Q: What does optB88-vdW give for As4PI (space group P4mm) (remark: doubtful)?
A: The density of states within about 0.2 eV of the Fermi level is 0.480 states/eV per atom.

Task: estimate the PBE result for PtPdAuIn (space group Pmm2) (+0.5% biaxial strain in the (001) plane).
Answer: lattice constant a 3.048 Å, lattice constant b 3.847 Å, lattice constant c 5.906 Å, density 14.71 g/cm³, mean distance to the nearest neighbour 2.855 Å and shortest distance from Pd to its first shell of neighbours 2.859 Å

Q: What does PBE give for Al2PAs (space group Pmn21)?
A: The energy of formation is -0.59 eV/atom.

Task: estimate the rigid-ion Morse (force field) result for Ge$_3$O$_8$Zr (space group Cmmm, No. 65).
Answer: shear modulus (Hill average) 150.4 GPa, Young's modulus (Hill average) 381.9 GPa, Poisson's ratio (Hill average) 0.269, longitudinal speed of sound in a polycrystal 8.976 km/s, transverse speed of sound in a polycrystal 5.043 km/s and elastic Debye temperature 769.7 K

Task: estimate the PBE+D3(BJ) result for LiOH (space group P4/nmm) (-1.5% uniaxial strain along [100]).
Answer: volume 8.3 Å³/atom
Measurements on unstrained LiOH (P4/nmm) find a volume of 9.08 Å³/atom (diffraction).

Q: What does rev-vdW-DF2 give for ordered Ta$_{0.5}$Nb$_{0.5}$P (space group Pmm2, No. 25)?
A: The volume is 16.0 Å³/atom.

Task: estimate the PBE result for InO$_4$Ta (space group Cmc2$_1$, No. 36).
Answer: volume 13.4 Å³/atom
As measured, InO4Ta (P2/c) has a volume of 11.98 Å³/atom (diffraction).

Task: estimate the GW (G₀W₀@PBE) result for AlIn$_2$N$_3$ (space group Immm, No. 71).
Answer: calculated band gap 1.67 eV